{"compound": "KMoOsO6", "space_group": "P312", "system": "on the lattice of KCrOsO6", "method": "DFT-r2SCAN", "remark": "doubtful: two programs disagree under PBEsol", "largest single-site spin moment (m_max) [Bohr magnetons]": 2.054}
{"compound": "monoclinic Na₃Mn₂BiO₆", "space_group": "C2, #5", "system": "+2.25% biaxial strain in the (001) plane", "method": "WC", "largest single-site spin moment (m_max) [Bohr magnetons]": 3.495}
{"compound": "Fe7InCN", "space_group": "F-43m", "method": "DFT-HSE06", "largest single-site spin moment (m_max) [Bohr magnetons]": 3.163}
{"compound": "Pr2Hf2O5S2", "space_group": "I4/mmm", "system": "on the lattice of Pr2Ti2O5S2", "method": "DFT-r2SCAN", "largest single-site spin moment (m_max) [Bohr magnetons]": 1.839}
{"compound": "triclinic CuFeBr₂I₂", "space_group": "P1, #1", "system": "+2% biaxial strain in the (001) plane", "method": "r2SCAN+rVV10", "largest single-site spin moment (m_max) [Bohr magnetons]": 3.718, "E_strained − E_unstrained [meV/atom]": 1.104, "mean in-plane stress (negative in compression) [GPa]": 0.271}
{"compound": "rhombohedral LiLu₂FeO₆", "space_group": "R-3, #148", "system": "spins 120° spiral", "method": "DFT-HSE06", "largest single-site spin moment (m_max) [Bohr magnetons]": 2.644, "energy referenced to the calculation started from parallel spins [meV per Fe atom]": -0.955}
{"compound": "LiFeI4", "space_group": "P2/m", "system": "spins alternating (010) planes", "method": "optB88-vdW+SOC", "largest single-site spin moment (m_max) [Bohr magnetons]": 3.370, "largest magnitude of the atomic orbital moment μ_L [Bohr magnetons]": 0.211}
{"compound": "hexagonal PuS", "space_group": "P6₃/mmc, #194", "system": "started as NiAs type", "method": "HSEsol", "largest single-site spin moment (m_max) [Bohr magnetons]": 5.459}
{"compound": "tetragonal MnS", "space_group": "P4₂/mnm, #136", "system": "at 10 GPa", "expt.": "MnS (α, Fm-3m) at ambient pressure: ordered moment 5 μB (for Mn, low temperature, neutron diffraction)", "method": "DFT-PBEsol", "largest single-site spin moment (m_max) [Bohr magnetons]": 2.497}
{"compound": "hexagonal VAlO₃", "space_group": "P6₃/mmc, #194", "system": "spins up-down-up-down", "method": "DFT-HSE06", "largest single-site spin moment (m_max) [Bohr magnetons]": 1.872, "energy with respect to the calculation started from parallel spins [meV per V atom]": 0.028}
{"compound": "trigonal Ca₂CoZnO₂S₂", "space_group": "P3m1, #156", "method": "DFT-r2SCAN", "largest single-site spin moment (m_max) [Bohr magnetons]": 2.469, "median optical excitation energy [eV]": 6.774}
{"compound": "monoclinic Sr₂CuWO₆", "space_group": "C2/m, #12", "expt.": "Sr2CuWO6 (I4/m): ordered moment 0.57 μB (for Cu, at 3 K, by neutron diffraction, on a powder)", "method": "OFR2", "largest single-site spin moment (m_max) [Bohr magnetons]": 0.643}
{"compound": "tetragonal BaCaMnO₄", "space_group": "I4mm, #107", "system": "+0.5% uniaxial strain along [001]", "method": "r2SCAN-L", "largest single-site spin moment (m_max) [Bohr magnetons]": 2.574}
{"compound": "monoclinic HfVO₄", "space_group": "C2/m, #12", "system": "+0.8% biaxial strain in the (001) plane", "method": "DFT-HSE06", "largest single-site spin moment (m_max) [Bohr magnetons]": 1.012, "E_strained − E_unstrained [meV/atom]": 1.436, "mean in-plane stress (negative in compression) [GPa]": 2.508}
{"compound": "cubic MoO₂", "space_group": "Fm-3m, #225", "method": "BLYP", "largest single-site spin moment (m_max) [Bohr magnetons]": 1.761}
{"compound": "tetragonal CrHfF₆", "space_group": "I4/mmm, #139", "system": "spins alternating (110) planes", "method": "HSEsol", "largest single-site spin moment (m_max) [Bohr magnetons]": 3.757}